| formula | symmetry | case | functional | enthalpy of formation [eV atom⁻¹] | measured |
|---|---|---|---|---|---|
| rhombohedral ordered GeTe0.5Se0.5 | R3m | - | r2SCAN+D4 | -0.10 | - |
| cubic FeNa2O4 | Fd-3m | - | GGA-PBE | -1.33 | FeNa2O4 (phase not stated): formation enthalpy = -251 kcal/mol |
| NH4B5O8·4H2O | I-4 | - | r2SCAN+rVV10 | -1.58 | - |
| tetragonal BaRb2Cl4 | I4/mmm | - | r2SCAN+rVV10 | -2.43 | - |
| tetragonal Os2BaAs2 | I4/mmm | - | r2SCAN+rVV10 | -0.46 | - |
| monoclinic CrMn3Zn2O8 | C2/m | - | r2SCAN+rVV10 | -2.08 | - |
| AlH8PO8 | I-4c2 | - | r2SCAN+rVV10 | -1.61 | - |
| ScInS3 | C2/m | - | r²SCAN | -1.42 | - |
| cubic RhNaO2 | Fd-3m | - | r²SCAN | -1.35 | - |
| cubic AuYb2Sb | Fm-3m | non-spin-polarized | GGA-PBE | -0.89 | - |
| Mg2CrN3 | Cmc21 | - | r²SCAN | -0.85 | - |
| Tl2PdCl4 | P4/mmm | - | r²SCAN | -1.00 | - |
| hexagonal Co2Fe3Y | P6/mmm | - | r²SCAN | -0.09 | - |
| rhombohedral Zn17La2 | R-3m | - | r²SCAN | -0.30 | formation enthalpy = -473 kJ/mol (give or take 0.036, at 298 K, by solution calorimetry in tin) |
| chalcopyrite CaGeN2 | - | - | GGA-PBE | -0.61 | - |
| rhombohedral Ti2LiCl6 | R3 | - | r2SCAN+U+rVV10 | -1.92 | - |
| tetragonal RhNi2V | I4/mmm | - | r²SCAN | -0.25 | - |
| monoclinic CuTl2F4 | P2_1/c | - | r2SCAN+rVV10 | -1.89 | - |
| orthorhombic MnCuK2F6 | Cmmm | - | r2SCAN+U | -2.72 | - |
| hexagonal SnZnLa | P6_3/mmc | - | r²SCAN | -0.72 | - |
| tetragonal Rh2KS2 | I4/mmm | - | r²SCAN | -0.61 | - |
| Co3Sn2Ge | P6/mmm | - | r²SCAN | 0.09 | - |
| RbYbBr3 | Pnma | - | r2SCAN+rVV10 | -2.14 | - |
| Ni4CuB4 | Immm | - | GGA-PBE | -0.18 | - |
| LaI3 | P63/mmc | - | HSE06+D3 | -1.59 | LaI3 (Cmcm): formation enthalpy = -668.9 kJ/mol, or -1.733 eV/atom (298 K) |
| MnPt2Be | I4/mmm | - | r²SCAN | -0.65 | - |
| hexagonal GaBO3 | P6_322 | - | r²SCAN | -2.26 | - |
| rhombohedral H3PO4 | R3 | - | r²SCAN | -1.60 | H3PO4 (P21/c): formation enthalpy = -1280 kJ/mol (298 K, thermochemical tables) |
| cubic Ir3YB | Pm-3m | - | r²SCAN | -0.69 | - |
| triclinic SbSeOF7 | P1 | - | r2SCAN+D4 | -2.07 | - |
| La2RhCd | Fm-3m | - | r²SCAN | -0.44 | - |
| orthorhombic CaSiP2 | Fdd2 | - | r2SCAN+rVV10 | -0.81 | - |